{"compound": "NiZrSi", "space_group": "P4/nmm", "method": "PBEsol", "electrical resistivity at 300 K [uOhm cm]": 24.7}
{"compound": "CuPt3", "space_group": "P4/mmm", "system": "constrained to the Au3Cu lattice", "method": "r2SCAN", "electrical resistivity at 300 K [uOhm cm]": 29.6}
{"compound": "NiMoP2", "space_group": "P63/mmc", "method": "PBEsol", "electrical resistivity at 300 K [uOhm cm]": 20.5}
{"compound": "WNiP2", "space_group": "P63/mmc", "method": "r2SCAN", "electrical resistivity at 300 K [uOhm cm]": 22.6}
{"compound": "Ti5NbAl2C4", "space_group": "P3m1", "method": "PBEsol", "electrical resistivity at 300 K [uOhm cm]": 43.2}
{"compound": "Sc2NO", "space_group": "R-3m", "method": "r2SCAN", "electrical resistivity at 300 K [uOhm cm]": 11.2}
{"compound": "Zn3Ba2Si", "space_group": "P-6m2", "method": "r2SCAN", "electrical resistivity at 300 K [uOhm cm]": 40.3}
{"compound": "TiLaN2", "space_group": "R-3m", "method": "PBEsol", "electrical resistivity at 300 K [uOhm cm]": 22.0}
{"compound": "ordered Hf2In0.5Al0.5", "space_group": "P-6m2", "method": "r2SCAN", "electrical resistivity at 300 K [uOhm cm]": 59.8}
{"compound": "AlAuSr2", "space_group": "R3m", "system": "constrained to the Sr2PdAl lattice", "method": "r2SCAN", "electrical resistivity at 300 K [uOhm cm]": 41.4}
{"compound": "Al4NiPt2Cu", "space_group": "Cmmm", "method": "PBEsol", "electrical resistivity at 300 K [uOhm cm]": 15.1}
{"compound": "Ti2NbAu", "space_group": "Fm-3m", "method": "r2SCAN", "electrical resistivity at 300 K [uOhm cm]": 21.2}
{"compound": "NbHfC2", "space_group": "R-3m", "system": "under biaxial strain of +3% in the (11-20) plane", "method": "PBEsol", "electrical resistivity at 300 K [uOhm cm]": 24.4}
{"compound": "AlAu2", "space_group": "Cmc21", "method": "r2SCAN", "electrical resistivity at 300 K [uOhm cm]": 12.7, "lab value": "AlAu2 (phase not stated): resistivity 13.1 μΩ cm"}
{"compound": "CuNb5", "space_group": "P4/mmm", "method": "PBEsol", "electrical resistivity at 300 K [uOhm cm]": 23.8}
{"compound": "Co2AlGe2", "space_group": "P-3m1", "method": "PBEsol", "electrical resistivity at 300 K [uOhm cm]": 11.7}
{"compound": "AgV3", "space_group": "Cmmm", "method": "r2SCAN", "electrical resistivity at 300 K [uOhm cm]": 41.3}
{"compound": "AlB2-type ZrB2", "space_group": "P6/mmm", "method": "PBEsol", "electrical resistivity at 300 K [uOhm cm]": 4.8, "lab value": "resistivity 10 μΩ cm (AlB2-type hexagonal, ceramic, 300 K, four-probe ac resistivity)"}
{"compound": "hexagonal dinickel phosphide", "method": "r2SCAN", "electrical resistivity at 300 K [uOhm cm]": 41.8, "lab value": "resistivity 32 μΩ cm (293 K)"}
{"compound": "AlPdCuZr", "space_group": "F-43m", "method": "r2SCAN", "electrical resistivity at 300 K [uOhm cm]": 43.0}
{"compound": "Ti2Nb2CN2", "space_group": "Imm2", "method": "r2SCAN", "electrical resistivity at 300 K [uOhm cm]": 48.3}
{"compound": "Sc4BS3", "space_group": "Cmmm", "method": "r2SCAN", "electrical resistivity at 300 K [uOhm cm]": 19.6}
{"compound": "Mo3Ta", "space_group": "Cmcm", "method": "PBEsol", "electrical resistivity at 300 K [uOhm cm]": 4.6}
{"compound": "CaVB4", "space_group": "P6/mmm", "system": "on the lattice of CaNbB4", "method": "r2SCAN", "electrical resistivity at 300 K [uOhm cm]": 30.5}